{"compound": "Rh3Hf2Y", "space_group": "P4/mmm, #123", "system": "neutral antisite Rh on the Hf sublattice, supercell size: 24 atoms", "method": "PBEsol", "density of states within about 0.4 eV of the Fermi level [states/eV per atom]": 0.714}
{"compound": "(110) MgCa4 surface", "space_group": "P-421c, #114", "system": "film thickness 9.9 Å", "method": "HSE06", "remark": "doubtful: it includes the strain energy of another functional's geometry", "surface energy [J/m2]": 0.49}
{"compound": "β-CuCNS", "space_group": "P63mc, #186", "system": "substitutional Pb on the Cu site, site fraction 1/8", "method": "LDA", "net spin moment of the cell [μB]": 1, "largest spin moment on one atom [μB]": 0.203}
{"compound": "chalcopyrite GaAgSe2", "space_group": "I-42d, #122", "method": "PBEsol", "elastic constant C44 [GPa]": 23.40, "Poisson's ratio (Hill average)": 0.361, "longitudinal speed of sound in a polycrystal [km/s]": 3.855, "transverse speed of sound in a polycrystal [km/s]": 1.800, "elastic Debye temperature [K]": 208.2, "measured": "C44 = 21.2 GPa (inelastic neutron scattering), Debye temperature = 156 K (chalcopyrite)"}
{"compound": "OsTlCl6", "space_group": "R-3m", "system": "neutral Cl-on-Os antisite, 32-atom cell, from the pure elements", "method": "r2SCAN", "defect formation energy [eV]": 6.67}
{"compound": "InZnAuBa", "space_group": "R3m, #160", "system": "neutral In monovacancy, supercell size: 32 atoms", "method": "HSE06", "density of states within about 0.4 eV of the Fermi level [states/eV per atom]": 0.559}
{"compound": "PbCo2F6", "space_group": "P-31m", "system": "neutral Pb-on-Co antisite, 27-atom cell", "method": "PBEsol", "remark": "doubtful", "calculated gap between filled and empty levels [eV]": 0.000}
{"compound": "BaCuO2", "space_group": "P4/mmm", "system": "neutral Ba vacancy, 32-atom cell, from the pure elements", "method": "r2SCAN", "defect formation energy [eV]": 7.87}
{"compound": "(110) CuIrO4 surface", "space_group": "I41md, #109", "system": "film thickness 6.6 Å", "method": "PBEsol", "density of states within about 0.2 eV of the Fermi level [states/eV per atom]": 0.671}
{"compound": "AlCaB3O7", "space_group": "Cmme, #67", "system": "neutral B monovacancy (site 1 of 2), supercell size: 48 atoms", "method": "HSE06", "calculated widest gap near the Fermi level [eV]": 4.741, "calculated gap between filled and empty levels [eV]": 1.954, "net spin moment of the cell [μB]": 3, "largest spin moment on one atom [μB]": 0.541}
{"compound": "MAX-phase GaTi2C", "system": "substitutional Si on the C site, 25% Si substitution", "method": "r2SCAN", "density of states within about 0.4 eV of the Fermi level [states/eV per atom]": 0.510}
{"compound": "Pt3Nb", "space_group": "I4/mmm, #139", "method": "HSE06", "elastic constant C33 [GPa]": 400.5, "elastic constant C44 [GPa]": 152.9, "Poisson's ratio (Hill average)": 0.313}